{"formula": "TlGdW₂O₈", "sg": "C2/c, #15", "xc": "HSE06, on the structure from r2SCAN+U, of the electrons alone, at long wavelengths", "refractive index anisotropy (Δn)": 0.019, "refraction index": 2.116}
{"formula": "BiRhTe", "sg": "P2₁3, #198", "xc": "HSE", "mean atomic volume [Å^3/atom]": 23.1}
{"formula": "SrCl2·6H2O", "sg": "P321", "case": "(01-11) surface, another cut", "xc": "r2SCAN+rVV10", "surface formation energy [J m-2]": 0.33}
{"formula": "Ba3Ga2Sb4", "sg": "Pnma", "xc": "HSEsol", "computed direct band gap [eV]": 0.63, "crystal density [g/cm³]": 5.68, "decomposition energy (negative if stable) [meV atom⁻¹]": 44}
{"formula": "WFe", "sg": "Pm3̄m, #221", "xc": "r²SCAN", "avg. imaginary dielectric constant from band-to-band transitions (800–2500 nm)": 59.9, "average C_abs/V of a small sphere in water (λ = 700–1350 nm) [μm² per μm³]": 4.2, "average C_abs/V of a small sphere in water (λ = 400–700 nm) [μm² per μm³]": 10.8}
{"formula": "CdIn₂GeSb₄", "sg": "I4̄2m, #121", "xc": "Boltzmann equation in r2SCAN+rVV10", "remark": "without scattering by electrons", "lattice thermal conductivity anisotropy ratio κ_max/κ_min at room temperature (BTE, r2SCAN)": 1.02, "smallest principal value of the lattice thermal conductivity tensor at room temperature from the Boltzmann transport equation with r²SCAN [W m-1 K-1]": 6.65, "κl,avg (300 K, phonon BTE, r2SCAN) [W m-1 K-1]": 6.73, "average lattice thermal conductivity at room temperature for a grain size of 20 nm (r2SCAN+rVV10) [W m-1 K-1]": 1.49}
{"formula": "Gd5Ru2O12", "sg": "C2/m", "case": "(11-2) surface", "xc": "r²SCAN", "surface formation energy [J m-2]": 1.03}
{"formula": "RbBi₄Se₇", "sg": "C2/m, #12", "xc": "AMSET without the carriers' screening of phonons (r2SCAN's bands fitted to HSE06's, with spin-orbit coupling)", "hole mobility at 900 K (AMSET) [cm²/Vs]": 1, "maximum p-type power factor at 900 K from AMSET [μW/(cm K²)]": 4.2, "p-type Seebeck coefficient S (10¹⁹ cm⁻³, 900 K, AMSET) [μV K⁻¹]": 479, "figure of merit zT at 900 K and optimal hole doping, using an assumed value of κl": 0.32, "AMSET-calculated p-type mobility at 900 K along the axis with the second-highest mobility [cm²/Vs]": 1, "intrinsic hole–polar-phonon scattering rate at 900 K [per ps]": 629.2}
{"formula": "wurtzite gallium(III) nitride", "sg": "P6₃mc, #186", "xc": "Kwant, on bands from HSE06 with spin-orbit coupling", "zero-bias specific tunnel resistance [log₁₀ of Ω cm²]": 4.7, "tunnelling current density under 0.3 V reverse bias [log₁₀ of A/cm²]": -3}
{"formula": "Ag2HgSnTe2S2", "sg": "C2", "xc": "HSE", "computed direct band gap [eV]": 0.58}
{"formula": "NbIrGe", "sg": "Pnma, #62", "xc": "r²SCAN", "mean atomic volume [Å^3/atom]": 15.6, "lab value": "volume = 15.52 Å³/atom (diffraction)"}
{"formula": "C₅N₄ (101) surface", "sg": "I4̄, #82", "xc": "r²SCAN", "surface formation energy [J m-2]": 1.66}